- dilithium carbonate in No. 194: SevenNet-l3i5+D3(BJ) (machine-learned potential) volume 9.5 Å³/atom; vs lab value: Li2CO3 (C2/c): volume 9.74 Å³/atom (diffraction)
- ordered Cd<sub>0.5</sub>Zn<sub>0.5</sub>Se in No. 122: M06 calculated widest gap near the Fermi level 2.223 eV, calculated gap between filled and empty levels 2.223 eV; vs lab value: Cd0.5Zn0.5Se (alloy, F-43m): band gap 2.1 eV (experimental value quoted from Adachi's 2009 compilation)
- (100) La<sub>2</sub>Pd<sub>2</sub>Cu surface in No. 71, 9.1 Å thick film: HSE06 calculated band gap 0.00 eV
- Ta<sub>2</sub>Fe<sub>3</sub>Ga in No. 194: PBEsol density of states within about 0.4 eV of the Fermi level 0.894 states/eV per atom, spin polarisation near the Fermi level 5.03 %, shear modulus (Hill average) 114.7 GPa, Young's modulus (Hill average) 295.4 GPa, elastic constant C11 424.8 GPa, elastic constant C12 143.3 GPa
- PtTe2 in P-3m1, Ru substituting for Pt, 1 in 9: HSE06 (remark: doubtful: it includes the strain energy of another functional's geometry) substitution energy 0.19 eV
- Sr4Nb3SbO14 in Cm: r2SCAN (remark: doubtful) hole mass (harmonic mean over directions) 1.865 m_e
- TiAlNb<sub>2</sub>C<sub>4</sub> in No. 2, neutral titanium-site vacancy (VTi), supercell of 32 atoms: r2SCAN density of states within about 0.4 eV of the Fermi level 0.249 states/eV per atom
- Nb<sub>5</sub>B<sub>2</sub>As in No. 69, neutral boron self-interstitial (B<sub>i</sub>), supercell of 32 atoms: r2SCAN largest shift of a host atom 0.550 Å
- SnPt<sub>2</sub>O<sub>6</sub>, neutral platinum-site vacancy (VPt) in a sheet, vs. pure elements, 27 atoms/cell: LDA (remark: doubtful: it includes the strain energy of another functional's geometry) defect formation energy 4.75 eV
- trirutile-type lithium hexafluorogermanate, lead substituting for lithium (PbLi), 1/8 substitution: DD-RSH-CAM calculated gap between filled and empty levels 5.492 eV, net spin moment of the cell 1 μB, largest spin moment on one atom 0.268 μB
- ordered Hg<sub>0.6</sub>Zn<sub>0.4</sub>Te in No. 119: rMS-RPBEl (remark: doubtful: it includes the strain energy of another functional's geometry) energy of formation -0.29 eV/atom
- Rb<sub>2</sub>Te<sub>5</sub> in No. 12: RS-DDH calculated widest gap near the Fermi level 0.958 eV, calculated gap between filled and empty levels 0.958 eV